First-principles data

With DFT (PBEsol), we obtain for NaHF2 (sodium bifluoride) [R-3m, rhombohedral] (-3.6% uniaxial strain along [0001]) a static relative permittivity of 4. With RPBE+D3, we obtain for LiI (lithium iodide) [P6_3/mmc, hexagonal] a static relative permittivity of 18. When LiI (Fm-3m) is measured, the static permittivity is 16.85. With DFT (PBEsol), we obtain for LaScO3 (lanthanum scandate) [P6_3/mmc, hexagonal] (+1% uniaxial strain along [0001]) a static relative permittivity of 20. Measurements on unstrained LaScO3 (Pnma) find a static permittivity of 30 (298 K). With DFT (PBEsol), we obtain for perovskite-type RbNbO3 [Amm2] (-1.5% biaxial strain in the (001) plane) a static relative permittivity of 36. In experiments on unstrained RbNbO3 (Amm2), the static permittivity is 76 (powder, 200 K, dielectric measurement).